Computed values

Formula & Symmetry & System & expt. & Functional & Remark & Result \\
\hline
hexagonal La$_{2}$O$_{2}$S & - & P = 8 GPa & - & PBEsol & - & change in volume -6.228 % \\
Mg$_{2}$AgRh & Fm-3m & - & - & MS2 & - & formation energy -0.33 eV/atom \\
zinc-blende BP & - & (001)-plane biaxial strain: +3%, cell clamped out of plane & - & PBEsol & - & mean distance to the nearest neighbour 1.997 Å; shortest distance from P to its first shell of neighbours 1.997 Å; longest distance from P to its first shell of neighbours 1.997 Å \\
B6O & R-3m & - & - & PBEsol & without LO-TO splitting & highest zone-center phonon 1146 cm-1 \\
B1 LaSb & - & (001)-plane biaxial strain: -3% & unstrained LaSb (NaCl type, Fm-3m): band gap 0 eV (a metal, no gap) & r²SCAN & - & theoretical band gap 0.00 eV \\
Ta2RuPt & I4/mmm & - & - & PBEsol & - & density 17.43 g/cm³; mean distance to the nearest neighbour 2.788 Å; lattice constant a 4.037 Å; lattice constant c 7.694 Å; mean distance from the Pt site to its 12 nearest neighbours 2.810 Å \\
GaBP$_{2}$ & P-4m2 & (001)-plane biaxial strain: +3% & - & PBEsol on HSE06 bands + SOC & - & hole mobility at 300 K (mean over directions) 559.4 cm²/(V s); hole mobility at 300 K (in the strained plane, on average) 531.9 cm²/(V s) \\
Ti$_{3}$MoAl$_{2}$N$_{2}$ & P3m1 & - & - & MACE-MPA-0 (machine-learned potential) & without LO-TO splitting & highest zone-center phonon 517 cm-1 \\
GaP & - & P = 1 GPa & GaP (F-43m) at ambient pressure: volume 20.24 Å³/atom (diffraction) & r²SCAN & - & volume 20.3 Å³/atom \\
CsCl-type TaMo & - & superlattice with a 1 + 1 repeat & - & PBE & - & density of states within about 0.4 eV of the Fermi level 0.701 states/eV per atom \\
B1 TaC & - & +2.4% [001] uniaxial strain & - & PW91 & - & resistivity times mean free path, ρλ (in the basal plane) 7.008 10⁻¹⁶ Ω m²; resistivity times mean free path, ρλ (along c) 7.213 10⁻¹⁶ Ω m² \\
In$_{3}$NAs$_{2}$ & I-4m2 & - & - & PBEsol & - & bulk modulus 72 GPa \\